DFT results

According to HSE12s, ZrHgS2 (zirconium mercury sulfide) [R-3m] has a calculated energy gap of 0.4 eV. According to HISS, rocksalt cadmium telluride has a calculated energy gap of 0.0 eV. When CdTe (F-43m) is measured, the band gap is 1.4 eV (298 K, direct). According to r2SCAN+SOC, Nb16CuPt intermetallic [Cmmm] has a calculated energy gap of 0.0 eV. At the r2SCAN+D3(BJ) level, SnZrBr6 (tin zirconium bromide) [C2/m] shows a calculated energy gap of 2.0 eV. According to HSE06, the (001) facet of RuIr intermetallic [Pmma] (18.8 Å film) has a calculated energy gap of 0.0 eV. At the HSE06 level, the (001) facet of Ta4Mo intermetallic [I4/mmm] (8.2 Å film) shows a calculated energy gap of 0.0 eV. At the MGGAC level, the (10-10) surface of Hf3RhCo2Al3 [P-62m] (11.9 Å film) shows a calculated energy gap of 0.0 eV. According to HSE06, the (100) facet of Au2SnBi intermetallic [Pmmn] (8.8 Å film) has a calculated energy gap of 0.0 eV. At the HSE06 level, Pt6Cu8SnPb intermetallic [P-1] shows a calculated energy gap of 0.0 eV. At the LDA level, LaRhGa [P4/nmm] shows a calculated energy gap of 0.0 eV. According to sX-LDA, Hf4Si3Ge [Pm-3m] has a calculated energy gap of 0.0 eV. According to ωB97X, Li2YLuPt2Ge2 [P-4m2] has a calculated energy gap of 4.5 eV. At the r2SCAN0 level, CsRbAgAuSSe [P1] (remark: doubtful: the cells may differ in a second way, such as a distortion that only some of them made, so their differences needn't come from the stated change) shows a calculated energy gap of 3.5 eV. According to HSE06, the (110) B2 ScZn surface (7.0 Å film) has a calculated energy gap of 0.0 eV. According to mBEEF, the (010) silver aluminium sulfide surface [Pna21] (3.9 Å film) has a calculated energy gap of 3.3 eV. Experimentally, bulk AgAlS2 (I-42d) has a band gap of 3.13 eV (single crystal, room-temperature gap). According to PBEsol+DMFT, Ti4MoIr3 [Fmmm] has a calculated energy gap of 0.0 eV.